Simulation summary

* Be₃HgTe₄ in P-43m: r2SCAN+D3(BJ) volume 25.2 Å³ per atom
* NbSc₂Si₂ in P4/mbm: DFT (r2SCAN) volume 17.9 Å³ per atom
* AgAsO₄Zn in I-4, +1.5% (001) biaxial strain: DFT (r2SCAN) volume 14.5 Å³ per atom
* Ga3Al2AsN2P2 in Cm: SG4 volume 16.2 Å³ per atom
* Al2PSb in R3m, -4.5% biaxial strain in the (10-10) plane: DFT (r2SCAN) volume 23.3 Å³ per atom
* WRu5 in P-62m: r2SCAN+rVV10 volume 13.8 Å³ per atom
* Al₄CN₂O in I-42m, under 12 GPa: TM volume 10.2 Å³ per atom
* NiCN2 in R-3m, -4.5% biaxial strain in the (0001) plane: hybrid DFT (HSE06) volume 9.3 Å³ per atom [experiment: unstrained NiCN2 (P63/mmc): volume = 9.98 Å³/atom (293 K, diffraction)]
* N₂OScTa in Pmc2₁: DFT-PBEsol volume 11.9 Å³ per atom
* I₂Lu₂Pb in R-3m, -0.75% (0001) biaxial strain: rVV10 volume 34.2 Å³ per atom
* Co₂HfSi₂ in I4/mmm, -1% (110) biaxial strain: HISS volume 12.6 Å³ per atom
* Bi₃P₄S₄Sb in P1: optB88-vdW volume 28.0 Å³ per atom